Calculated properties

Ag2AlCu5 (space group I4/mmm, No. 139), in the Ag2Zn5Al lattice by HSE12s -> density of states within about 0.2 eV of the Fermi energy 0.177 states/eV per atom
HfO8Sn3 (space group C222, No. 21) by PET-MAD-S 1.6 (machine-learned potential) -> cell volume per atom 13.8 Å^3/atom
Al2NP (space group P3m1, No. 156), P = 3 GPa by HSE06 -> theoretical lowest direct band-gap energy E_dir 0.255 eV
CuTi2W (space group Fm-3m, No. 225) by r2SCAN+rVV10 -> cell volume per atom 14.9 Å^3/atom
LuTiN2 (space group R-3m) by PBEsol -> cell volume per atom 10.9 Å^3/atom
AuLaO2 (space group R-3m, No. 166), (0001) plane strained biaxially by +1.5% by N12 -> theoretical lowest direct band-gap energy E_dir 2.763 eV
GeP4SnZn2 (space group I-4, No. 82), +3.6% shear, axes [100] and [001] by r2SCAN (remark: without LO-TO splitting) -> highest phonon wavenumber at q = 0 (without LO–TO splitting) 375 cm-1
TaNbSi2C4 (space group P3m1), -1.5% biaxial strain in the (10-10) plane by PBEsol -> lowest ω_opt(Γ) (< 0 if imaginary) 59.83 cm-1
NbRh3 (space group Pm-3m, No. 221), (111) plane strained biaxially by -3% by r2SCAN -> lattice parameter a 3.812 angstrom, volumetric mass density 12.06 g/cc, mean nearest-neighbor separation 2.652 angstrom, shortest bond length from Nb to its first coordination sphere 2.652 angstrom, largest Nb–ligand distance in the first coordination shell 2.738 angstrom, strain perpendicular to the (111) plane 1.678 %; vs expt.: unstrained NbRh3 (Pm-3m): a = 3.857 Å (diffraction)
Ge4TaV (space group C2/m, No. 12), P = 20 GPa by TM (remark: doubtful: the cell isn't fully relaxed) -> cell volume per atom 13.7 Å^3/atom
Ag2HgS3SeSn (space group Cm, No. 8), +1% [010] uniaxial strain by r2SCAN (remark: without LO-TO splitting) -> highest phonon wavenumber at q = 0 (without LO–TO splitting) 328 cm-1
AgAs2Ga3S2 (space group P-4m2, No. 115), in the AgGa3As2Se2 lattice by PET-MAD-S 1.6 (machine-learned potential) (remark: without LO-TO splitting) -> highest phonon wavenumber at q = 0 (without LO–TO splitting) 312 cm-1
Al4HgSr2Zn3 (space group Amm2, No. 38) by r2SCAN -> formation energy -0.34 eV/atom
1T-Se2Sn (space group P-3m1, No. 164) by HSE06+D3(BJ) -> theoretical band gap 1.32 eV; vs expt.: band gap 1.0 eV (CdI2 type (C6), indirect)
HfI6Li2 (space group P-31m, No. 162) by rVV10 -> directionally averaged hole effective mass (harmonic mean) 0.565 m₀, Voigt–Reuss–Hill shear modulus 9.32 GPa, E_Hill 23.58 GPa, stiffness matrix element C11 37.41 GPa, stiffness matrix element C12 11.74 GPa
Na4BaSb2 (space group R-3m) by HSE06 -> cell volume per atom 31.6 Å^3/atom